We ran HSEsol on BaZn2Si [Pmmn] and found that its electronic DOS in a window of about ±0.2 eV centered on the Fermi energy is 0.252 states/eV per atom and its E − E(R3m) is -25.58 meV per atom.
We ran TASK on Fe3Al2Si [P-3m1] (-1% (0001) biaxial strain) and found that its electronic DOS in a window of about ±0.2 eV centered on the Fermi energy is 0.740 states/eV per atom, its spin polarization near the Fermi level is -66.67 % and its largest local magnetic moment (spin contribution) is 0.907 μB.
When La4Rh2Cu3Au [Cm] (+1% (001) biaxial strain) is calculated with r2SCAN, the electronic DOS in a window of about ±0.2 eV centered on the Fermi energy is 0.579 states/eV per atom.
When TiNi [R-3m] is calculated with r2SCAN+rVV10, the electronic DOS in a window of about ±0.2 eV centered on the Fermi energy is 1.007 states/eV per atom, the avg. Fermi velocity vF is 2.114 10⁵ m/s and the E − E(P4/nmm) is 214.4 meV per atom.
We ran vdW-DF-cx on SnCdSSe [Pm] and found that its electronic DOS in a window of about ±0.2 eV centered on the Fermi energy is 0.080 states/eV per atom.
When Pt5AgSi [P4/mmm] is calculated with LDA, the electronic DOS in a window of about ±0.2 eV centered on the Fermi energy is 0.757 states/eV per atom.
We ran HISS on 2H-NbSe2 [P6_3/mmc] (+3% [1-100] uniaxial strain) and found that its electronic DOS in a window of about ±0.2 eV centered on the Fermi energy is 0.766 states/eV per atom.
When Zr2ScRh3 [Immm] (in the unit cell of Zr2TiRh3) is calculated with PBEsol, the electronic DOS in a window of about ±0.2 eV centered on the Fermi energy is 0.604 states/eV per atom.
When CaCoCuSi2 [I-4m2] is calculated with WC, the electronic DOS in a window of about ±0.2 eV centered on the Fermi energy is 0.651 states/eV per atom.
When Ce2AgAuSn2 [P3m1] is calculated with PBEsol+SOC, the electronic DOS in a window of about ±0.2 eV centered on the Fermi energy is 2.566 states/eV per atom, the largest local magnetic moment (spin contribution) is 0.823 μB and the largest single-atom μ_orb (magnitude) is 0.677 μB.
We ran PBEsol on Nb2V3Fe [R-3m] (-1.6% (0001) biaxial strain) and found that its electronic DOS in a window of about ±0.2 eV centered on the Fermi energy is 0.970 states/eV per atom, its strain energy is 6.671 meV per atom and its average of the two in-plane principal stresses (tension taken as positive) is -4.646 GPa.
We ran HSE06 on FePdS2 [P-6m2] (under 8 GPa pressure) and found that its electronic DOS in a window of about ±0.2 eV centered on the Fermi energy is 0.294 states/eV per atom.
When FeAu2Ga [Fm-3m] is calculated with vdW-DF-C09 (remark: not the ground state), the electronic DOS in a window of about ±0.2 eV centered on the Fermi energy is 1.132 states/eV per atom, the avg. Fermi velocity vF is 2.730 10⁵ m/s, the spin polarization near the Fermi level is -74.32 % and the largest local magnetic moment (spin contribution) is 2.884 μB.
We ran MS-B86bl on SrPdAuAsSb [P4/nmm] and found that its electronic DOS in a window of about ±0.2 eV centered on the Fermi energy is 0.330 states/eV per atom.
When W2Ir3Co3 [P-6m2] (+1.5% (11-20) biaxial strain) is calculated with r2SCAN, the electronic DOS in a window of about ±0.2 eV centered on the Fermi energy is 0.426 states/eV per atom, the spin polarization near the Fermi level is 0.05 % and the largest local magnetic moment (spin contribution) is 1.399 μB.
When CoPt3 [P4/nmm] (in the unit cell of CoMn3) is calculated with BEEF-vdW, the electronic DOS in a window of about ±0.2 eV centered on the Fermi energy is 1.083 states/eV per atom and the spin polarization near the Fermi level is -4.39 %.
We ran N12 on Si4GeSn3 [P3m1] (+1.6% biaxial strain in the (0001) plane) and found that its electronic DOS in a window of about ±0.2 eV centered on the Fermi energy is 0.034 states/eV per atom, its strain energy is 5.772 meV per atom and its average of the two in-plane principal stresses (tension taken as positive) is 2.355 GPa.
When Na2TcF6 [P-3m1] is calculated with WC (remark: doubtful: the average over energy may be far from the value at the Fermi level itself, and can even change the other way), the electronic DOS in a window of about ±0.2 eV centered on the Fermi energy is 1.610 states/eV per atom.
We ran PBEsol on Hf2ScN [P6_3/mmc] (-1.5% (10-10) biaxial strain) and found that its electronic DOS in a window of about ±0.2 eV centered on the Fermi energy is 1.018 states/eV per atom, its strain energy is 6.765 meV per atom and its average of the two in-plane principal stresses (tension taken as positive) is -4.294 GPa.
We ran HISS on Fe3Co4Ga2 [P-3m1] and found that its electronic DOS in a window of about ±0.2 eV centered on the Fermi energy is 0.248 states/eV per atom, its spin polarization near the Fermi level is -13.04 % and its largest local magnetic moment (spin contribution) is 3.272 μB.
When CaMn2Sb2 [P-3m1] (on the lattice of CaMn2Bi2) is calculated with PBEsol, the electronic DOS in a window of about ±0.2 eV centered on the Fermi energy is 1.183 states/eV per atom, the spin polarization near the Fermi level is -47.76 %, the largest local magnetic moment (spin contribution) is 3.873 μB, the E_MAE (easy axis > 0) is -0.141 meV per atom, the volumetric magnetocrystalline anisotropy Kmc (positive for easy axis, negative for easy plane) is -0.851 MJ/m³ and the orbital magnetic moment μL of the most magnetic species is 0.035 μB. Experimentally, unstrained CaMn2Sb2 (trigonal CaAl2Si2-type, P-3m1) has an ordered moment of 2.8 μB (for Mn, neutron diffraction).
We ran HSE06 on TaMoRuCo4Rh [Amm2] (uniaxial strain ∥ [100]: +3%, transverse dimensions constant) and found that its electronic DOS in a window of about ±0.2 eV centered on the Fermi energy is 0.468 states/eV per atom, its strain energy is 18.17 meV per atom and its tension-positive uniaxial stress is 15.30 GPa.
We ran PBEsol on Ca2Au2Ga3Al [Cm] (+3.6% [100] uniaxial strain) and found that its electronic DOS in a window of about ±0.2 eV centered on the Fermi energy is 0.297 states/eV per atom, its strain energy is 8.499 meV per atom and its tension-positive uniaxial stress is 3.837 GPa.
When BaTiAs2 [P6_3/mmc] is calculated with HSE06, the electronic DOS in a window of about ±0.2 eV centered on the Fermi energy is 0.139 states/eV per atom.